Simulation summary

ZnSn3O7 (Pmn21), temperature: 300; Boltzmann equation in r2SCAN; mean lattice thermal conductivity at 300 K by the Boltzmann equation in r2SCAN: 18.30 W/(m K); lattice thermal conductivity in r2SCAN at 300 K in the worst direction: 9.60 W/(m K); ratio of the lattice thermal conductivity in r2SCAN at 300 K in the best direction to that in the worst: 3.1; mean width of the phonons, as a share of their frequency, in r2SCAN at 300 K: 0.9 %; share of the lattice thermal conductivity that is tunnelling between modes at 300 K by the Boltzmann equation in r2SCAN: 2.00 %
platinum titanium oxide (Pt2TiO6) (No. 60), temperature: 300, grain: 50; Boltzmann equation in r2SCAN; mean lattice thermal conductivity at 300 K by the Boltzmann equation in r2SCAN: 25.20 W/(m K); lattice thermal conductivity in its worst direction at 300 K by the Boltzmann equation in r2SCAN: 18.96 W/(m K); ratio of the best direction's lattice thermal conductivity to the worst's at 300 K by the Boltzmann equation in r2SCAN: 1.58; mean width of the phonons, as a share of their frequency, at 300 K by the Boltzmann equation in r2SCAN: 0.69 %; share of the lattice thermal conductivity that is tunnelling between modes at 300 K by the Boltzmann equation in r2SCAN: 2.01 %; mean lattice thermal conductivity in r2SCAN at 300 K in grains of 50 nm: 8.3 W/(m K)
indium monotelluride (No. 194), temperature: 300; Boltzmann equation in r2SCAN+rVV10; mean lattice thermal conductivity at 300 K by the Boltzmann equation in r2SCAN: 5.58 W/(m K); lattice thermal conductivity in its worst direction at 300 K by the Boltzmann equation in r2SCAN: 1.34 W/(m K); ratio of the best direction's lattice thermal conductivity to the worst's at 300 K by the Boltzmann equation in r2SCAN: 5.75; mean width of the phonons, as a share of their frequency, at 300 K by the Boltzmann equation in r2SCAN: 1.10 %; share of the lattice thermal conductivity that is tunnelling between modes at 300 K by the Boltzmann equation in r2SCAN: 0.48 %; vs experimental value: InTe (I4/mcm): thermal conductivity 1 W/(m K) (300 K)
silver copper tantalum telluride (Ag2CuTaTe4) (No. 111), temperature: 300; Boltzmann equation in r2SCAN; mean lattice thermal conductivity at 300 K by the Boltzmann equation in r2SCAN: 2.63 W/(m K); lattice thermal conductivity in its worst direction at 300 K by the Boltzmann equation in r2SCAN: 2.35 W/(m K); ratio of the best direction's lattice thermal conductivity to the worst's at 300 K by the Boltzmann equation in r2SCAN: 1.36; mean width of the phonons, as a share of their frequency, at 300 K by the Boltzmann equation in r2SCAN: 2.44 %; share of the lattice thermal conductivity that is tunnelling between modes at 300 K by the Boltzmann equation in r2SCAN: 1.49 %
Be3TeSe2 (No. 36), temperature: 300; Boltzmann equation in r2SCAN+rVV10; mean lattice thermal conductivity at 300 K by the Boltzmann equation in r2SCAN: 40.20 W/(m K); lattice thermal conductivity in r2SCAN with dispersion forces at 300 K in the worst direction: 36.7 W/(m K); ratio of the best direction's lattice thermal conductivity to the worst's at 300 K by the Boltzmann equation in r2SCAN: 1.21; mean width of the phonons, as a share of their frequency, at 300 K by the Boltzmann equation in r2SCAN: 0.25 %; share of the lattice thermal conductivity that is tunnelling between modes at 300 K by the Boltzmann equation in r2SCAN: 0.27 %
hafnon (hafnium silicate), temperature: 300; Boltzmann equation in r2SCAN; mean lattice thermal conductivity at 300 K by the Boltzmann equation in r2SCAN: 20.29 W/(m K); lattice thermal conductivity in r2SCAN at 300 K in the worst direction: 19.3 W/(m K); ratio of the best direction's lattice thermal conductivity to the worst's at 300 K by the Boltzmann equation in r2SCAN: 1.15; mean width of the phonons, as a share of their frequency, at 300 K by the Boltzmann equation in r2SCAN: 1.00 %; share of the lattice thermal conductivity that is tunnelling between modes at 300 K by the Boltzmann equation in r2SCAN: 1.60 %; vs experimental value: thermal conductivity 13.3 W/(m K) (polycrystal, 97.6% dense, 303 K, laser flash and hot disk)
GaAlSi2Se2 (No. 164), temperature: 300; Boltzmann equation in r2SCAN+D4; mean lattice thermal conductivity at 300 K by the Boltzmann equation in r2SCAN: 19.22 W/(m K); lattice thermal conductivity in its worst direction at 300 K by the Boltzmann equation in r2SCAN: 0.94 W/(m K); ratio of the lattice thermal conductivity in r2SCAN with dispersion forces at 300 K in the best direction to that in the worst: 30.2; mean width of the phonons, as a share of their frequency, in r2SCAN with dispersion forces at 300 K: 0.5 %; share of the lattice thermal conductivity that is tunnelling between modes at 300 K by the Boltzmann equation in r2SCAN: 0.33 %
RaBa11Te4O24 (No. 88), temperature: 300; Boltzmann equation in r2SCAN+rVV10; mean lattice thermal conductivity at 300 K by the Boltzmann equation in r2SCAN: 0.75 W/(m K); lattice thermal conductivity in its worst direction at 300 K by the Boltzmann equation in r2SCAN: 0.63 W/(m K); ratio of the best direction's lattice thermal conductivity to the worst's at 300 K by the Boltzmann equation in r2SCAN: 1.27; mean width of the phonons, as a share of their frequency, in r2SCAN with dispersion forces at 300 K: 4.6 %; share of the lattice thermal conductivity that is tunnelling between modes in r2SCAN with dispersion forces at 300 K: 55 %
potassium niobium oxide (KNbO2) (No. 194), temperature: 300; Boltzmann equation in r2SCAN; mean lattice thermal conductivity at 300 K by the Boltzmann equation in r2SCAN: 27.56 W/(m K); lattice thermal conductivity in r2SCAN at 300 K in the worst direction: 10.08 W/(m K); ratio of the lattice thermal conductivity in r2SCAN at 300 K in the best direction to that in the worst: 3.6; mean width of the phonons, as a share of their frequency, in r2SCAN at 300 K: 0.7 %; share of the lattice thermal conductivity that is tunnelling between modes at 300 K by the Boltzmann equation in r2SCAN: 0.00 %
indium gallium sulfide (InGaS2) (No. 62), temperature: 300; Boltzmann equation in r2SCAN+rVV10; mean lattice thermal conductivity at 300 K by the Boltzmann equation in r2SCAN: 5.92 W/(m K); lattice thermal conductivity in r2SCAN with dispersion forces at 300 K in the worst direction: 2.79 W/(m K); ratio of the lattice thermal conductivity in r2SCAN with dispersion forces at 300 K in the best direction to that in the worst: 3.6; mean width of the phonons, as a share of their frequency, in r2SCAN with dispersion forces at 300 K: 1.2 %; share of the lattice thermal conductivity that is tunnelling between modes at 300 K by the Boltzmann equation in r2SCAN: 2.00 %
cesium cadmium tin selenide (Cs2Cd5SnSe8) (No. 15), temperature: 300; Boltzmann equation in r2SCAN+rVV10; mean lattice thermal conductivity at 300 K by the Boltzmann equation in r2SCAN: 0.35 W/(m K); lattice thermal conductivity in its worst direction at 300 K by the Boltzmann equation in r2SCAN: 0.26 W/(m K); ratio of the best direction's lattice thermal conductivity to the worst's at 300 K by the Boltzmann equation in r2SCAN: 1.51; mean width of the phonons, as a share of their frequency, in r2SCAN with dispersion forces at 300 K: 5.4 %; share of the lattice thermal conductivity that is tunnelling between modes in r2SCAN with dispersion forces at 300 K: 52 %